At the r2SCAN+rVV10, Reuss's bound at 300 K level, Cu2SiSe2S in Cmc21 shows a r2SCAN Reuss-averaged bulk modulus at 300 K of 76.9 GPa.
At the r2SCAN, Reuss's bound at 300 K level, pyrochlore neodymium zirconium oxide shows a r2SCAN Reuss-averaged bulk modulus at 300 K of 167.5 GPa. In the lab, it shows a bulk modulus of 140 GPa (powder, high-pressure X-ray diffraction).
At the r2SCAN+rVV10, Reuss's bound at 300 K level, orthorhombic magnesium orthovanadate in No. 64 shows a r2SCAN Reuss-averaged bulk modulus at 300 K of 118.0 GPa.
According to r2SCAN, Reuss's bound at 300 K, cubic Ca6GeO8 in No. 225 has a r2SCAN Reuss-averaged bulk modulus at 300 K of 110.3 GPa.
At the r2SCAN, Reuss's bound at 300 K level, BaCa2O3 in P-3m1 shows a r2SCAN Reuss-averaged bulk modulus at 300 K of 92.0 GPa.
At the r2SCAN, Reuss's bound at 300 K level, SrNb8O14 in Pbam shows a r2SCAN Reuss-averaged bulk modulus at 300 K of 179.0 GPa.
At the r2SCAN, Reuss's bound at 300 K level, tetragonal Ta4ZnB in No. 124 shows a r2SCAN Reuss-averaged bulk modulus at 300 K of 209.3 GPa.
At the r2SCAN, Reuss's bound at 300 K level, tetragonal HfMoN in No. 129 shows a r2SCAN Reuss-averaged bulk modulus at 300 K of 260.4 GPa.